According to DFT-HSE06, CdZnS2 in P-4m2 has a theoretical band gap of 2.64 eV.
In the lab, unstrained KBr (Fm-3m) shows a band gap of 7.5 eV. According to HSE06@PBE, KBr in #225 (at the lattice parameters of RbBr) has a theoretical band gap of 5.25 eV.
In the lab, In0.5Al0.5P (alloy, F-43m) shows a smallest direct gap of 2.61 eV (film, 6e+17 carriers per cm³, p-type cladding layer in laser structure, photoreflectance). At the GW (G₀W₀@LDA) level, ordered In0.5Al0.5P in #115 (under uniaxial strain of -2.4% in the [100] direction) shows a theoretical band gap of 2.08 eV.
At the r²SCAN+D3(BJ) level, InGaAlP3 in #156 (under uniaxial strain of +0.8% in the [0001] direction) shows a theoretical band gap of 1.58 eV.
At the DFT-PBE level, In3NP2 in #156 shows a theoretical band gap of 0.00 eV.
In experiments on AlP (F-43m), the band gap is 2.45 eV (300 K, indirect absorption edge). At the DFT (LDA) level, zinc-blende AlP in F-43m shows a theoretical band gap of 1.51 eV.
Measurements on C (Fd-3m) find a band gap of 5.5 eV (diamond, bulk). According to PBE+D3(BJ), C in #227 has a theoretical band gap of 4.26 eV.
Experimentally, unstrained BaTiO3 (tetragonal, P4mm) has a band gap of 3.3 eV. At the GW (G₀W₀@LDA) level, rhombohedral BaTiO3 (under biaxial strain of +1.5% in the (0001) plane) shows a theoretical band gap of 4.11 eV.